formula & space group & case & functional & atomic volume [Å³/atom] & observed \\
\hline
Si2GeO6 & C2 & -3% biaxial strain in the (001) plane & vdW-DF2 & 12.6 & - \\
tetragonal tungsten(VI) oxide & P4/nmm, #129 & (001) biaxial strain, ε = -1% & r2SCAN meta-GGA & 13.9 & unstrained WO3 (P4/nmm): volume 13.83 Å³/atom (diffraction) \\
CdGa2SnO6 & P-6m2 & - & DFT (PBEsol) & 12.7 & - \\
monoclinic AuAg$_3$Sn$_4$ & P2/m, #10 & - & SevenNet-l3i5 (machine-learned potential) & 23.9 & - \\
WMoAl10 & P312 & -1.5% uniaxial strain along [11-20] & DFT (PBE) & 15.3 & - \\
trigonal CoTiPSb & P3m1, #156 & external pressure of 2 GPa & SevenNet-l3i5 (machine-learned potential) & 16.0 & - \\
GeSb2Se4 & I-4m2 & - & DFT (PBE) & 26.6 & - \\
monoclinic YSc$_2$AlN$_4$ & Cm, #8 & - & SevenNet-l3i5 (machine-learned potential) & 11.8 & - \\
WSiC2 & Pm & - & DFT (PBE) & 11.8 & - \\
hexagonal La$_3$AgSiS$_7$ & P6$_3$, #173 & under uniaxial strain of -0.75% in the [0001] direction & DFT (PBEsol) & 22.0 & unstrained La3AgSiS7 (P63): volume 22.67 Å³/atom (293 K, diffraction) \\
monoclinic K$_2$Mn$_9$O$_{19}$ & C2/m, #12 & - & PBE+U & 11.9 & - \\
tetragonal SrCaW$_2$Se$_6$ & P4/mmm, #123 & - & DFT (PBEsol) & 24.1 & - \\